Calculated properties

LuIr [P63/mmc], +2.4% uniaxial strain along [0001] by DFT-r2SCAN → unit-cell edge length a 4.269 Å, c 5.439 Å, ρ_calc 14.21 g/cc, average nearest-neighbor distance 2.767 Å, shortest Ir–neighbor distance in the first coordination shell 2.719 Å, longest Ir bond length in the first coordination shell 2.815 Å
Bi2SnIn2 [C2/m] by DFT-r2SCAN → unit-cell edge length a 9.137 Å, unit cell dimension b 5.936 Å, c 11.55 Å, ρ_calc 8.572 g/cc, average nearest-neighbor distance 3.175 Å, lattice angle β of the conventional cell 108.6 °
BaNa4As2 [R-3m] by DFT-HSE06 → unit-cell edge length a 5.001 Å, c 26.22 Å, ρ_calc 3.325 g/cc, average nearest-neighbor distance 3.023 Å
Al2GaAs3 [I-4m2], under uniaxial strain of -1% in the [001] direction by DFT-r2SCAN → unit-cell edge length a 4.027 Å, c 16.84 Å, ρ_calc 4.239 g/cc, average nearest-neighbor distance 2.452 Å, shortest Ga–neighbor distance in the first coordination shell 2.457 Å, longest Ga bond length in the first coordination shell 2.457 Å
ordered CuIn0.5Ga0.5S2 [I-4] by DFT-HSE06 → unit-cell edge length a 5.455 Å, c 10.87 Å, ρ_calc 4.515 g/cc, average nearest-neighbor distance 2.330 Å, shortest Cu–neighbor distance in the first coordination shell 2.329 Å, longest Cu bond length in the first coordination shell 2.348 Å
ZnCs2Si [Cmcm] by DFT-HSE06 → unit-cell edge length a 11.66 Å, unit cell dimension b 8.000 Å, c 6.669 Å, ρ_calc 3.838 g/cc, average nearest-neighbor distance 3.080 Å, average distance d_avg from Si to the 2 nearest atoms 2.377 Å
SnGe4C [I-4m2], external pressure of 1 GPa by DFT-r2SCAN → unit-cell edge length a 3.829 Å, c 16.66 Å, ρ_calc 5.727 g/cc, average nearest-neighbor distance 2.313 Å, shortest Sn–neighbor distance in the first coordination shell 2.548 Å, longest Sn bond length in the first coordination shell 2.548 Å
A15 Ti3Ir [Pm-3n] by DFT-r2SCAN → unit-cell edge length a 4.995 Å, ρ_calc 8.947 g/cc, average nearest-neighbor distance 2.571 Å, average distance d_avg from Ir to the 12 nearest atoms 2.793 Å [expt.: a = 5.012 Å (A15)]
MgRbN3O6 [R3] by DFT-r2SCAN → unit-cell edge length a 7.375 Å, c 8.815 Å, ρ_calc 2.973 g/cc, average nearest-neighbor distance 1.488 Å
ZrSiC2 [P3m1], biaxial ε∥ = -1.2%, (0001) plane by DFT-r2SCAN → unit-cell edge length a 3.338 Å, c 5.472 Å, ρ_calc 4.508 g/cc, average nearest-neighbor distance 1.950 Å, shortest Si–neighbor distance in the first coordination shell 1.855 Å, longest Si bond length in the first coordination shell 1.996 Å
ordered Ta0.5Nb0.5Ru2Rh [P4/mmm] by DFT-r2SCAN → unit-cell edge length a 5.452 Å, c 3.895 Å, ρ_calc 12.68 g/cc, average nearest-neighbor distance 2.720 Å
PbSi3C3Sn [Pm], biaxial ε∥ = -2%, (001) plane by DFT-r2SCAN → unit-cell edge length a 6.044 Å, unit cell dimension b 3.158 Å, c 6.525 Å, ρ_calc 5.951 g/cc, average nearest-neighbor distance 1.974 Å, shortest Sn–neighbor distance in the first coordination shell 2.224 Å
ordered Sc0.5Al0.5N [I41/amd], biaxial ε∥ = -0.75%, (001) plane by DFT-r2SCAN → unit-cell edge length a 4.340 Å, c 8.407 Å, ρ_calc 4.192 g/cc, average nearest-neighbor distance 2.038 Å, shortest Al–neighbor distance in the first coordination shell 1.993 Å, longest Al bond length in the first coordination shell 2.173 Å
Y2SiS [C2/m] by DFT-r2SCAN → unit-cell edge length a 5.706 Å, unit cell dimension b 5.706 Å, c 5.693 Å, ρ_calc 4.264 g/cc, average nearest-neighbor distance 2.846 Å, average distance d_avg from S to the 6 nearest atoms 2.851 Å
MgBaPH [P63mc], biaxial ε∥ = -3%, (0001) plane by DFT-r2SCAN → unit-cell edge length a 4.276 Å, c 11.23 Å, ρ_calc 3.614 g/cc, average nearest-neighbor distance 2.246 Å, shortest H–neighbor distance in the first coordination shell 1.894 Å, longest H bond length in the first coordination shell 1.894 Å
ordered Cd0.5Hg0.25Zn0.25Se0.75S0.25 [Pmm2], biaxial ε∥ = -2.4%, (001) plane by DFT-HSE06 → unit-cell edge length a 4.093 Å, unit cell dimension b 8.279 Å, c 6.164 Å, ρ_calc 6.040 g/cc, average nearest-neighbor distance 2.514 Å, shortest Hg–neighbor distance in the first coordination shell 2.634 Å
ordered AuGaS1.5Se0.5 [P3m1], external pressure of 3 GPa by r²SCAN+D3(BJ) → unit-cell edge length a 3.782 Å, c 14.36 Å, ρ_calc 6.615 g/cc, average nearest-neighbor distance 2.360 Å, avg. NN distance at the Au site (4 neighbors) 2.447 Å
AlReSi [I4mm] by DFT-r2SCAN → unit-cell edge length a 3.175 Å, c 8.017 Å, ρ_calc 9.914 g/cc, average nearest-neighbor distance 2.575 Å
ordered ZnS0.5Te0.5 [P-4m2] by DFT-r2SCAN → unit-cell edge length a 4.080 Å, c 5.724 Å, ρ_calc 5.061 g/cc, average nearest-neighbor distance 2.446 Å, shortest S–neighbor distance in the first coordination shell 2.395 Å, longest S bond length in the first coordination shell 2.395 Å
rhombohedral As2Te3, under uniaxial strain of -1.5% in the [0001] direction by r²SCAN+D3(BJ) → unit-cell edge length a 4.057 Å, c 29.25 Å, ρ_calc 6.367 g/cc, average nearest-neighbor distance 2.856 Å, shortest As–neighbor distance in the first coordination shell 2.827 Å, longest As bond length in the first coordination shell 2.970 Å [expt.: unstrained As2Te3 (C2/m): density = 6 g/cm³ (300 K); unstrained As2Te3 (R-3m): a = 4.047, c = 29.492 Å (300 K, powder diffraction)]
SbSBr [C2/m], external pressure of 2 GPa by HSE06+D3 → unit-cell edge length a 11.73 Å, unit cell dimension b 3.878 Å, c 8.308 Å, ρ_calc 5.131 g/cc, average nearest-neighbor distance 2.617 Å, shortest S–neighbor distance in the first coordination shell 2.466 Å [expt.: SbSBr (Pnma) at ambient pressure: density = 4.94 g/cm³ (298 K, X-ray)]
HgCu2Br3I [P1] by DFT-HSE06 → unit-cell edge length a 5.996 Å, unit cell dimension b 5.990 Å, c 7.140 Å, ρ_calc 5.426 g/cc, average nearest-neighbor distance 2.531 Å, average distance d_avg from Br to the 3 nearest atoms 2.556 Å
Cu2ZrP2 [P-3m1], +4.5% uniaxial strain along [0001] by DFT-r2SCAN → unit-cell edge length a 3.760 Å, c 6.435 Å, ρ_calc 5.906 g/cc, average nearest-neighbor distance 2.379 Å, shortest P–neighbor distance in the first coordination shell 2.298 Å, longest P bond length in the first coordination shell 2.704 Å
LaAg2Ca [Immm] by DFT-PBEsol → unit-cell edge length a 5.223 Å, unit cell dimension b 5.227 Å, c 7.400 Å, ρ_calc 6.489 g/cc, average nearest-neighbor distance 3.197 Å, average distance d_avg from Ag to the 8 nearest atoms 3.201 Å
AgNb5 [Cmmm], under uniaxial strain of -3% in the [100] direction by DFT-r2SCAN → unit-cell edge length a 4.547 Å, unit cell dimension b 13.65 Å, c 3.418 Å, ρ_calc 8.961 g/cc, average nearest-neighbor distance 2.817 Å, shortest Nb–neighbor distance in the first coordination shell 2.794 Å
AlTa2Zr3C2 [P3m1] by DFT-r2SCAN → unit-cell edge length a 3.193 Å, c 15.03 Å, ρ_calc 8.593 g/cc, average nearest-neighbor distance 2.431 Å
Al2BP3 [P3m1], +1% uniaxial strain along [0001] by DFT-r2SCAN → unit-cell edge length a 3.645 Å, c 9.214 Å, ρ_calc 2.470 g/cc, average nearest-neighbor distance 2.177 Å, shortest B–neighbor distance in the first coordination shell 1.982 Å, longest B bond length in the first coordination shell 2.196 Å
TlAgI2 [I4/mcm], external pressure of 3 GPa by DFT-HSE06 → unit-cell edge length a 8.115 Å, c 7.543 Å, ρ_calc 7.570 g/cc, average nearest-neighbor distance 3.011 Å, shortest Tl–neighbor distance in the first coordination shell 3.512 Å, longest Tl bond length in the first coordination shell 4.057 Å [expt.: TlAgI2 (I4/mcm) at ambient pressure: a = 8.34, c = 7.66 Å (diffraction)]
BaZnO2 [Cmcm] by DFT-HSE06 → unit-cell edge length a 3.474 Å, unit cell dimension b 11.97 Å, c 5.966 Å, ρ_calc 6.281 g/cc, average nearest-neighbor distance 2.175 Å
MnP-type NiGe, under uniaxial strain of -3% in the [010] direction by DFT-r2SCAN → unit-cell edge length a 5.378 Å, unit cell dimension b 3.361 Å, c 5.852 Å, ρ_calc 8.247 g/cc, average nearest-neighbor distance 2.326 Å, shortest Ni–neighbor distance in the first coordination shell 2.326 Å [expt.: NiGe (Pnma): a = 5.4, b = 3.45, c = 5.85 Å (powder, X-ray diffraction, on the paper's own axes)]
Ca3Sr2Ba [P4/mmm] by DFT-PBEsol → unit-cell edge length a 4.592 Å, c 13.35 Å, ρ_calc 2.553 g/cc, average nearest-neighbor distance 3.918 Å
Cu3Ti-type SnCu3, biaxial ε∥ = +1.6%, (001) plane by DFT-r2SCAN → unit-cell edge length a 4.349 Å, unit cell dimension b 5.565 Å, c 4.684 Å, ρ_calc 9.063 g/cc, average nearest-neighbor distance 2.610 Å, shortest Sn–neighbor distance in the first coordination shell 2.703 Å [expt.: SnCu3 (Pmmn): a = 4.32, b = 5.49, c = 4.74 Å (diffraction, on the paper's own axes); unstrained SnCu3 (orthorhombic Cu3Ti type, Pmmn): density = 8.9 g/cm³]